Calculated properties

Ga₃P₂As in P3m1, No. 156, on the lattice of In3P2As by DFT (PBEsol) => shear modulus (Hill average) 33.22 GPa, Young's modulus (Hill average) 65.46 GPa, elastic constant C11 66.64 GPa, elastic constant C12 -0.20 GPa, elastic constant C13 -3.08 GPa, elastic constant C33 70.18 GPa
Fe₃Pt in P4/mmm, No. 123 by PW91 => density of states within about 0.2 eV of the Fermi level 0.995 states/eV per atom, mean Fermi velocity 2.510 10⁵ m/s, spin polarisation near the Fermi level -53.19 %, largest spin moment on one atom 2.727 μB [experiment: Fe3Pt (ordered fcc, Pm-3m): ordered moment 2.7 μB (for Fe)]
NbTaP₂ in P3m1, No. 156 by DFT (PBE) => energy of formation -0.16 eV per atom
Cu₄ScY₃ in Im3̄m, No. 229, +1% biaxial strain in the (111) plane by DFT (PBE) => density of states within about 0.2 eV of the Fermi level 0.666 states/eV per atom, energy relative to the unstrained cell 1.733 meV/atom, mean in-plane stress, positive in tension 1.343 GPa
Nb₅TaP₆ in Imm2, No. 44, -1.2% biaxial strain in the (010) plane by DFT (LDA) => density of states within about 0.4 eV of the Fermi level 0.255 states/eV per atom
FeMnY₂O₆ in Fm3̄m, No. 225, on the lattice of La2MnFeO6 by DFT (r2SCAN) => density of states within about 0.2 eV of the Fermi level 0.295 states/eV per atom, spin polarisation near the Fermi level -75.73 %, largest spin moment on one atom 3.642 μB
Pb₂RuLi in Fm3̄m, No. 225 by DFT (PBEsol) => lowest optical phonon at the zone centre (negative if imaginary) 99.62 cm⁻¹
BaSrZrNbO6 in F-43m by AM05 => density of states within about 0.2 eV of the Fermi level 0.202 states/eV per atom
NbSeTe in P6̄m2, No. 187, P-6m2 order with 5% unlike pairs by PET-OMat-S (machine-learned potential) (remark: doubtful: it includes the strain energy of another functional's geometry) => energy of formation -0.61 eV per atom
PtCoW₆ in P4/mmm, No. 123 by DFT (PBE) => density of states within about 0.2 eV of the Fermi level 0.921 states/eV per atom, spin polarisation near the Fermi level -3.42 %, largest spin moment on one atom 0.279 μB
Ge₂Ga₂O₅ in P3̄m1, No. 164 by r²SCAN+rVV10 => hole mass (harmonic mean over directions) 1.112 m_e
willemite-II Si₃N₄, -0.5% biaxial strain in the (001) plane by PBE0 => computed smallest direct gap 6.486 eV [experiment: unstrained Si3N4 (γ, spinel, Fd-3m): band gap 5.05 eV]
AlGaN₂ in R3m, No. 160, +6.75% shear strain between [11-20] and [1-100] by PBEsol+D3(BJ) (remark: without LO-TO splitting) => top optical phonon 730 cm⁻¹
Li3Cd in Fm-3m by DFT (PBEsol) => lowest optical phonon at the zone centre (negative if imaginary) 181.1 cm⁻¹
Bi2RuFeO6 in R3, -3% biaxial strain in the (11-20) plane by DFT (PBEsol) => lattice constant c 12.89 Å, density 9.454 g/cm³, mean distance to the nearest neighbour 2.051 Å, shortest distance from Bi to its first shell of neighbours 2.309 Å, longest distance from Bi to its first shell of neighbours 2.517 Å, strain normal to the (11-20) plane 3.429 %
monoclinic HfO₂ by r²SCAN+rVV10 => computed smallest direct gap 4.669 eV [experiment: smallest direct gap 5.61 eV (monoclinic, powder, 300 K, diffuse reflectance)]
YGdAs₂ in R3̄m, No. 166 by PET-OMat-S (machine-learned potential) (remark: without LO-TO splitting) => top optical phonon 181 cm⁻¹
CuLi₂Sb in F4̄3m, No. 216, +2% biaxial strain in the (001) plane by revPBE => volume 16.8 Å³ per atom
SnTiPb₂O₆ in Pmm2, No. 25, at 2 GPa by DFT (PBEsol) => mean electron mass 0.60 electron masses
vacancy-ordered double perovskite SnRb₂Cl₆ by GW (G0W0@PBE) => computed smallest direct gap 5.027 eV [experiment: optical gap 4.42 eV (powder, diffuse reflectance)]
LaAlO3 in I4/mcm, -1% uniaxial strain along [001] by DFT (PBE) => lattice constant a 5.412 Å, lattice constant c 7.607 Å, density 6.376 g/cm³, mean distance to the nearest neighbour 2.039 Å, shortest distance from O to its first shell of neighbours 1.902 Å, longest distance from O to its first shell of neighbours 1.929 Å [experiment: unstrained LaAlO3 (perovskite, R-3c): density 6.532 g/cm³ (from unit-cell volume)]
L12 Ni₃Mn, -1.5% biaxial strain in the (001) plane by DFT (LDA) => density of states within about 0.2 eV of the Fermi level 1.040 states/eV per atom, mean Fermi velocity 2.593 10⁵ m/s, spin polarisation near the Fermi level -2.47 %, largest spin moment on one atom 3.387 μB [experiment: unstrained Ni3Mn (Pm-3m): ordered moment 3.18 μB (powder, for Mn, ordered, W = 0.905, neutron diffraction)]
Hg₂SeTe in P4̄m2, No. 115 by DFT (PBE) (remark: without LO-TO splitting) => top optical phonon 136 cm⁻¹
In₂CuAg₅ in Pmm2, No. 25, +1.8% shear strain between [100] and [001] by DFT (PBE) => mean distance to the nearest neighbour 2.898 Å, shortest distance from Ag to its first shell of neighbours 2.891 Å, longest distance from Ag to its first shell of neighbours 3.039 Å